We ran PET-OMat-S (machine-learned potential) on La8Te [P-62m] (+4.5% biaxial strain in the (11-20) plane) and found that its energy relative to the unstrained structure is 18.74 meV per atom and its mean biaxial stress (tension positive) is 1.726 GPa. When Al5GaAs6 [P31m] is calculated with GGA-PBE, the Debye temperature from elastic constants is 366.8 K. We ran PBE+D3(BJ) on PbSiBi2 [R3m] and found that its enthalpy of formation is 0.30 eV per atom. When W3MoSi8 [C2/m] is calculated with GGA-PBEsol, the minimum distance from Si to its nearest neighbors is 2.580 angstrom and the distance from Si to its farthest first-shell neighbor is 2.626 angstrom. We ran vdW-DF-C09 on Ruddlesden-Popper Ba2PbO4 [I4/mmm] and found that its volume per atom is 17.9 Å³/atom. When it is measured, the volume is 17.53 Å³/atom (diffraction). When Mn3O4 (manganomanganic oxide) [Fdd2] is calculated with optB88-vdW, the net magnetization is 0.00 μB/atom. Experimentally, Mn3O4 (spinel) has a saturation moment per atom of 0.264 μB. We ran PET-OMat-S (machine-learned potential) on Ga4AsSb3 [P-43m] and found that its enthalpy of formation is -0.17 eV per atom. When normal spinel Mg2SnO4 [Fd-3m] (at 2.5 GPa) is calculated with rigid-ion Morse (force field), the volume per atom is 11.4 Å³/atom.